Computed values

Within r2SCAN+D4, trigonal Bi2Te3 (bismuth telluride) [P-3m1, #164] is found to have a volume of 36.0 Å³ per atom. In experiments on Bi2Te3 (R-3m), the volume is 33.95 Å³/atom (diffraction). Within r2SCAN+rVV10, monoclinic K3Cu4S4 (potassium copper sulfide) [P2/m, #10] is found to have a volume of 21.0 Å³ per atom. Within r2SCAN+rVV10, Cs2ZrI6 [Fm-3m] is found to have a volume of 43.4 Å³ per atom. Within r2SCAN+rVV10, Cd(NO3)Cl [Pnma] is found to have a volume of 15.7 Å³ per atom. Within r2SCAN+rVV10, Tl4V2O6(OH)2·H2O [C2] is found to have a volume of 15.1 Å³ per atom. Within r2SCAN+rVV10, trigonal Sc2AsCl2 [P-3m1, #164] is found to have a volume of 22.1 Å³ per atom. Na2AgSn [F-43m] was studied in r2SCAN meta-GGA, where its volume equals 22.2 Å³ per atom. PbSb2O4 [C2/m] was studied in r2SCAN+rVV10, where its volume equals 17.4 Å³ per atom.